According to MACE-MPA-0+D3(BJ) (machine-learned potential), LuScTa2O8 (space group P2, #3) has a GH of 62.31 GPa, a Hill Young's modulus EH of 164.7 GPa, a Poisson's ratio (Voigt–Reuss–Hill average) of 0.322, an aggregate compressional wave velocity VP of 5.401 km/s, a transverse acoustic velocity vT in polycrystalline form of 2.769 km/s and a ΘD (elastic) of 402.4 K.
According to DFT-LDA, MnCoB (space group Pnma, #62) (remark: not the ground state) has a mean density of states in a window of roughly ±0.4 eV centred on EF of 0.939 states/eV per atom, a DOS spin polarization near EF of 17.95 % and a maximum spin magnetic moment on a single atom of 1.516 Bohr magnetons.
At the MACE-MPA-0 (machine-learned potential) level, Co2Pt2VGe (space group P-6m2) shows a lowest zone-center optical phonon frequency (negative if imaginary) of -26.37 cm^-1.
At the r²SCAN level, Al6P2As3Sb (space group Cm, #8) (uniaxially strained by +1.6% along [001]) (remark: without LO-TO splitting) shows a highest optical phonon frequency at Γ of 400 cm^-1.
According to GGA-PBEsol, NiAg2 (space group I4/mmm, #139) has a lowest zone-center optical phonon frequency (negative if imaginary) of 109.9 cm^-1.
At the GGA-PBE level, ZrHf2O6 (space group C222, #21) (remark: doubtful) shows a reciprocal of the direction-averaged inverse hole effective mass of 2.142 m₀.
According to r²SCAN, Hf2SiC3 (space group Cm) has a mean density of states in a window of roughly ±0.2 eV centred on EF of 0.304 states/eV per atom.
At the PET-OMat-S (machine-learned potential) level, Si7C6Ge (space group Imm2) (+0.8% uniaxial strain along [001]) shows a volume of 11.6 Å^3/atom.
At the HSE level, CdZnS2 (space group P-4m2) shows a calculated bandgap energy of 2.37 eV.
At the HSE06@PBE level, SnGeO4 (space group I-4) shows a calculated Eg^dir of 4.554 eV.
According to GGA-PBEsol, Ge4SeTe3 (space group C2/m, #12) (P = 2 GPa) (remark: doubtful: the gap is so narrow that the bands may be crossed or inverted) has a calculated bandgap energy of 0.08 eV.
At the GGA-PBEsol level, A15 trivanadium silicide (under biaxial strain of -0.5% in the (111) plane) shows a volume of 12.5 Å^3/atom. Experiment gives unstrained V3Si (Pm-3n) a volume of 13.30 Å³/atom (diffraction).
According to GGA-PBEsol, InAlN2 (space group I-42d, #122) (under biaxial strain of +3.6% in the (001) plane) (remark: doubtful) has a static εr of 11.6.
At the MACE-MPA-0 (machine-learned potential) level, TaNb3O8 (space group C2/m, #12) (uniaxially strained by -1% along [100]) shows an energy relative to the unstrained structure of 0.488 meV per atom and a σ (uniaxial, tension positive) of -1.257 GPa.
At the DFT-LDA level, ScInGeSiO7 (space group P1, #1) shows a reciprocal of the direction-averaged inverse hole effective mass of 1.934 m₀.
At the PET-OMat-S (machine-learned potential) level, Ni2PI (space group P-6m2, #187) (remark: without LO-TO splitting) shows a highest optical phonon frequency at Γ of 282 cm^-1.
At the rev-vdW-DF2 level, SnReS4 (space group P2/m) shows a volume of 20.1 Å^3/atom.
At the MACE-MPA-0 (machine-learned potential) level, GaBP2 (space group P3m1, #156) shows a bulk elastic modulus of 93 GPa.
According to GGA-PBE, ceria (cerium dioxide) has a lowest zone-center optical phonon frequency (negative if imaginary) of 256.4 cm^-1 and a one-third of the trace of the high-frequency dielectric tensor of 7.957. Measurements on CeO2 (Fm-3m) find an electronic permittivity of 5.31 (single crystal, transmissivity and reflectivity).
According to GW (G₀W₀@PBE), 3C-germanium carbide (under biaxial strain of +2% in the (001) plane) has a calculated Eg^dir of 3.963 eV.
At the GGA-PBEsol level, 3C-silicon carbide shows an energy difference ΔE with respect to the R3m phase of 0.92 meV per atom.
According to GGA-PBEsol, WTiO4 (space group P-42_1m, #113) (under biaxial strain of +1.5% in the (001) plane) has a unit-cell parameter a of 4.834 Å, a c lattice constant of 5.643 Å, a crystallographic density Dx of 7.447 g/cm3, a mean NN distance of 1.973 Å, a shortest O nearest-neighbour distance of 1.969 Å and a longest O–X distance (X = first-shell neighbor) of 2.090 Å.
According to DFT-LDA, In4Se3S (space group P3m1, #156) (remark: doubtful: the gap is so narrow that the bands may be inverted) has an electron effective mass of 0.06 m₀.
According to WC, HfZrN2 (space group P-6m2, #187) (uniaxially strained by -0.5% along [1-100]) (remark: doubtful) has an average band velocity magnitude at EF of 4.698 10⁵ m/s.
At the rev-vdW-DF2 level, SnMoO5 (space group P2_1/m, #11) (under biaxial strain of +1.6% in the (001) plane) shows a unit-cell parameter a of 6.638 Å, a b-axis length of 3.943 Å, a c lattice constant of 6.892 Å, a crystallographic density Dx of 5.429 g/cm3, a mean NN distance of 1.889 Å and a shortest Mo nearest-neighbour distance of 1.690 Å.
At the r²SCAN level, RuNiGe2 (space group Pmn2_1, #31) (P = 5 GPa) shows a volume of 13.7 Å^3/atom.
According to PET-MAD-S 1.6 (machine-learned potential), ScGaN2 (space group P3m1) has a heat of formation of -1.24 eV atom⁻¹.
At the PET-MAD-S 1.6 (machine-learned potential) level, PtPdAu2 (space group P2/m, #10) (uniaxially strained by -0.75% along [100]) shows a volume of 16.3 Å^3/atom.
At the SevenNet-l3i5 (machine-learned potential) level, MoSi2C3 (space group P3m1, #156) shows a heat of formation of 0.02 eV atom⁻¹.
According to GGA-PBE, Zn2TiGeO6 (space group R3, #146) has a volume of 10.5 Å^3/atom.
According to rev-vdW-DF2, Ge2InGaTe5 (space group P3m1, #156) has a volume of 28.2 Å^3/atom.
At the GGA-PBE level, SbSi2TaO8 (space group I-4m2) shows a heat of formation of -2.34 eV atom⁻¹.